crystal	symmetry	system	theory	result	measured
MgS	P4/nmm	at 2 gigapascals	LAK	theoretical direct band gap 2.863 eV	-
Ta2WRu	P4/mmm	+3% axial strain in the [110] direction	PBEsol	V/N 16 Å³/atom	-
TiPtZn2	Fm-3m	-	PBEsol	formation energy -0.5 eV/atom	-
h-BN	P63/mmc	-2.4% uniaxial strain along [11-20], other dimensions held	rev-vdW-DF2	CBM effective mass 0.53 m₀	-
SiO2	I4/mmm	-	GLLB-SC	theoretical band-gap energy 10.1 eV	SiO2 (quartz, P3121): band gap 9.0 eV (approximate)
Cr4MoCAs4	P3m1	-	PBEsol	V/N 13 Å³/atom	-
InGa4As2Sb3	I-4m2	under biaxial strain of +1.6% in the (001) plane	PET-OMAD-S+D3(BJ) (machine-learned potential)	V/N 27 Å³/atom	-
fcc Co	-	-	PBE	mean density of states in a window of roughly ±0.2 eV centred on E_F 1.173 states/eV per atom; mean carrier speed at the Fermi energy 3.730 10⁵ m/s; spin polarization near the Fermi level -73.61 %; maximum atom-resolved spin moment 1.688 μB; polycrystalline shear modulus in the Voigt-Reuss-Hill approximation 104.9 GPa; Hill-averaged Young's modulus 271.2 GPa	Young's modulus 199.7 GPa (β (fcc), 298 K); Co (P63/mmc): shear modulus 75 GPa; Co (cubic close-packed (fcc), nanocrystalline, Fm-3m): ordered moment 1.8 μB (film, 21.6 nm, for Co, 300 K, SQUID magnetometry)